Computed values

Formula & Symmetry & System & Functional & Remark & Cell volume per atom [Å³ per atom] & observed \\
\hline
Cu$_{3}$SbTe$_{4}$ & I$\bar{4}$2m, no. 121 & - & MACE-MPA-0 (machine-learned potential) & - & 29 & - \\
NbAgCo$_{4}$ & F$\bar{4}$3m, no. 216 & - & LDA & doubtful & 12 & - \\
ordered In$_{0.2}$Ga$_{0.8}$P$_{0.6}$As$_{0.4}$ & R3m, no. 160 & 1.5 GPa & SevenNet-0 (machine-learned potential) & - & 22 & - \\
HfAuZn2 & Immm & - & PBEsol & - & 16 & - \\
KHgBiF6 & P-6 & - & PBEsol & - & 14 & - \\
cubic VFeSb & - & - & r2SCAN & - & 16 & - \\
MnNi$_{7}$ & Fm$\bar{3}$m, no. 225 & -0.75% isotropic strain within the (001) plane & r²SCAN+rVV10 & - & 11 & - \\
V$_{4}$N$_{3}$ & I4/mmm, no. 139 & - & PBEsol & - & 9 & - \\
Zn3Ga2Se6 & R3 & -1% uniaxial strain along [0001] & PBEsol & - & 23 & - \\
ordered Mg$_{0.75}$Zn$_{0.25}$O & Pmmm, no. 47 & 16 GPa & PBEsol & - & 9 & - \\
ordered Mg$_{0.25}$Cd$_{0.25}$Hg$_{0.5}$S & P3m1, no. 156 & - & r2SCAN & - & 25 & - \\
CsClF6 & R-3m & +2% uniaxial strain along [11-20] & SCAN+rVV10 & - & 17 & - \\
Zn$_{3}$Se$_{2}$Te & P3m1, no. 156 & - & sX-LDA & - & 24 & - \\
GaAl$_{2}$BAs$_{4}$ & P3m1, no. 156 & - & r2SCAN & - & 21 & - \\
CuInSe2 & P-4m2 & - & PBEsol & - & 24 & CuInSe2 (I-42d): volume = 24.24 Å³/atom (diffraction) \\
Hf$_{5}$Hg & P4/mmm, no. 123 & - & TM & - & 21 & - \\
AgBS2 & C2/m & - & HSE06 & - & 18 & - \\
Ga$_{4}$PN$_{2}$Sb & Pm, no. 6 & - & HISS & - & 16 & - \\
FeB & Cmcm & +1.2% biaxial strain in the (001) plane & PBEsol & - & 8 & unstrained FeB (Pnma): volume = 8.23 Å³/atom (300 K, diffraction) \\
KCaBr3 & Cmcm & -2.25% biaxial strain in the (001) plane & PET-OMat-S (machine-learned potential) & - & 33 & - \\
Cu2Si & Immm & - & r2SCAN & - & 12 & - \\
PbHg$_{2}$S$_{3}$ & Cc, no. 9 & - & PBE0 & doubtful: it relaxed to a cell whose proportions differ from the given one's by over 8% & 28 & - \\
HgMg$_{5}$S$_{3}$Se$_{3}$ & P3m1, no. 156 & - & PET-OMat-S+D3(BJ) (machine-learned potential) & - & 25 & - \\
KScC₂O₆ & R3̄ & - & r2SCAN & - & 13 & - \\
Ni5AuSn6 & R-3 & at 8 GPa & r2SCAN & - & 17 & - \\
NbV$_{5}$Ir$_{2}$ & P$\bar{4}$m2, no. 115 & - & r²SCAN+SOC & - & 14 & - \\
CaZnOS & P63mc & - & r2SCAN & - & 17 & - \\
ordered NaBa$_{0.5}$Sr$_{0.5}$P & P$\bar{4}$m2, no. 115 & - & PBEsol & - & 30 & - \\
FeB-type TiSi & Pnma & +0.5% biaxial strain in the (001) plane & r2SCAN & - & 15 & - \\
bcc W & - & +0.75% strain applied along the [110] axis & OFR2 & - & 16 & unstrained W (Im-3m): volume = 15.85 Å³/atom (diffraction) \\
chalcopyrite CuBSe2 & I-42d & -1.5% uniaxial strain along [001] & CAM-B3LYP & - & 17 & - \\
Hf$_{2}$ZrIr$_{6}$Pt$_{3}$ & C2/m, no. 12 & -0.75% isotropic strain within the (001) plane & r2SCAN & - & 15 & - \\